Computed values

| formula | space group | case | measured | theory | remark | calculated band gap Eg [eV] |
|---|---|---|---|---|---|---|
| WSSe | - | sheet | - | HSE06@PBE | - | 2.2 |
| Ti | Fm-3m | +1.5% biaxial strain in the (110) plane | unstrained Ti (P63/mmc): band gap 0 eV (a metal, no gap) | optB88-vdW | - | 0.0 |
| InAlN2 | Cm, No. 8 | - | Al0.5In0.5N (alloy, wurtzite, P63mc): optical gap 2.56 eV (film, sputtered on sapphire, degenerate n-type 10^20-10^21 cm-3, Burstein-Moss shifted) | PBEsol0 | - | 3.0 |
| A-type Y2O3 | P-3m1 | on the lattice of Gd2O3 | unstrained Y2O3 (cubic, Ia-3): band gap 5.6 eV | PBE0 | - | 6.4 |
| AlGaAs2 | Cm, No. 8 | - | - | DFT-PBEsol | - | 0.7 |
| Mo4S7Se | P3m1, No. 156 | pressure: 2 GPa | - | GLLB-SC | - | 0.8 |
| RuNi | R-3m | - | - | DFT-PBE | - | 0.0 |
| calcium zirconium oxide | Pnma, No. 62 | - | - | HSE06@PBE | - | 6.1 |
| AgAu2N | P4/mmm, No. 123 | - | - | hybrid DFT (HSE06) | - | 0.6 |
| vacancy-ordered double perovskite rubidium hexachlorotellurate | - | - | optical gap 2.38 eV (300 K, diffuse reflectance) | hybrid DFT (HSE06) | - | 3.5 |
| In3Al2GaP3As3 | Cm, No. 8 | ε_[001] = -2%, uniaxial | - | PBE+D3 | - | 1.1 |
| RhSb3 | Im-3 | - | - | revPBE | - | 0.0 |
| In2AlP2Bi | P3m1, No. 156 | - | - | HSEsol | - | 0.0 |
| Hf3S2Te3Se | - | ultrathin sheet | - | PW91 | - | 0.0 |
| CoNi3SiGe3 | Pm, No. 6 | +4.5% [100]/[010] shear strain | - | WC | - | 0.0 |
| BaSrHf2O6 | P4/mmm | - | - | WC | - | 3.6 |
| Tl2BiAsSnS6 | P3, No. 143 | - | - | HSE06@PBE | - | 1.6 |
| Hf2ZrVO8 | Cmmm, No. 65 | -2.4% (001) biaxial strain | - | hybrid DFT (HSE06) | - | 2.8 |
| CdMgSSe | P3m1, No. 156 | +1.5% (0001) biaxial strain | - | revTPSS | - | 1.8 |
| LaFeO2S | P4/mmm, No. 123 | - | - | DFT-PBE | - | 0.0 |
| beta-quartz silicon dioxide | - | +4.5% (0001) biaxial strain | unstrained SiO2 (P3121): band gap 8.6 eV (XPS valence edge plus core-level electron energy loss onset) | PBE0@PBE | - | 7.9 |
| GaAl2N3 | P-3m1 | - | GaAl2N3 (alloy, P63mc): band gap 4.87 eV (film, optical transmittance and reflectance) | HSE06@PBE | - | 4.2 |
| AlGa2P3 | I-4m2 | +2% biaxial strain in the (001) plane | - | mBJ | - | 2.2 |
| PbBi2TiO6 | Pmm2, No. 25 | - | - | hybrid DFT (HSE06) | - | 2.6 |
| TiCr3N2 | Imm2, No. 44 | - | - | DFT-PBEsol | - | 0.0 |
| Au3Ag3Sn2 | Pmm2, No. 25 | ε_[010] = +1.6%, uniaxial | - | DFT (LDA) | - | 0.0 |
| InGaO3 | Cm | +0.8% uniaxial strain along [001] | unstrained InGaO3 (β-Ga2O3 type, C2/m): band gap 3.3 eV (approximate) | HSE06@PBE | - | 2.7 |
| W2Se3Te | P3m1 | +2% biaxial strain in the (0001) plane, other dimensions held | - | HSE06@PBE | - | 1.1 |
| VCuCl2F | C2/m, No. 12 | pressure: 1.5 GPa | - | DFT-PBEsol | doubtful: it relaxed to a cell whose proportions differ from the given one's by over 8% | 0.3 |
| β-magnesium dichloride | - | +1.5% (0001) biaxial strain | unstrained MgCl2 (R-3m): band gap 9.2 eV | DFT-PBEsol | - | 5.2 |
| NiInSn | Cm | on the lattice of AuInSn | - | DFT-PBEsol | - | 0.0 |
| CuGaBr4 | P2/m, No. 10 | - | - | hybrid DFT (HSE06) | - | 1.6 |